the (001) GdMnO3 surface (Pnma) (10.6 Å thick film) was studied in PBEsol+DMFT (remark: not the ground state; 4f levels left out), where its calculated band gap equals 0.47 eV. Experimentally, bulk GdMnO3 (Pnma) has a band gap of 1.2 eV (UV-visible absorption).
Within r2SCAN, the (100) MgCd4S5 surface (I-4m2) (6.2 Å thick film) is found to have an ionization potential of 6.08 eV.
An Ag_{Cu} center in IrCuIn4 (Fmmm) (1 out of 4) was studied in PET-OMat-S (machine-learned potential), where its substitution energy equals -0.02 eV.
the (0001) Lu2O3 surface (R-3c) (7.4 Å thick film) was studied in HISS, where its calculated band gap equals 4.21 eV. Experimentally, bulk Lu2O3 (cubic, Ia-3) has a band gap of 5.8 eV.
Within mBEEF, a (10-10) film of Ca2RhZn3 (thickness ≈ 9 Å, indices referred to the ordered cell) is found to have a density of states within about 0.2 eV of the Fermi level of 0.520 states/eV per atom.
A neutral V_{Co} center (next to 6 Co and 8 Ga) in RhCo4Ga5 (P4/mmm) (periodic cell with 40 atoms) was studied in PBEsol (remark: doubtful), where its net spin moment of the cell equals 2.571 μB.
Within v2-sregTM, TiNbSn4 (I4/mcm) is found to have a density of states within about 0.4 eV of the Fermi level of 0.656 states/eV per atom.
Within PET-OMAD-S (machine-learned potential), Nb3MoAs6 (Cm) is found to have a transverse speed of sound in a polycrystal of 2.875 km/s and an elastic Debye temperature of 361.6 K.
zircon-type ScVO4 (I41/amd) was studied in HSE06, where its lattice constant a equals 6.787 Å, its lattice constant c equals 6.109 Å, its density equals 3.774 g/cm³, its mean distance to the nearest neighbour equals 1.768 Å and its mean distance from V to its 4 nearest neighbours equals 1.694 Å. Experiment gives it a = 6.779, c = 6.135 Å (zircon, 300 K, neutron powder diffraction) and a density of 3600 kg/m³.
Within r2SCAN+SOC, a neutral Vac_{Ta} center (site 3 of 5) in Ta5VC3 (P3m1) (periodic cell with 36 atoms) is found to have a density of states within about 0.4 eV of the Fermi level of 0.389 states/eV per atom.
the (110) TaPd surface (P4/nmm) (11.6 Å thick film) was studied in MACE-MPA-0 (machine-learned potential), where its surface energy equals 1.94 J/m².
A Nb_{Pt} center in L12 CrPt3 (1 out of 24) was studied in PBEsol, where its lattice constant a equals 3.868 Å, its mean distance from the doped site to its 12 nearest neighbours equals 2.725 Å and its change in volume per atom equals 0.491 %.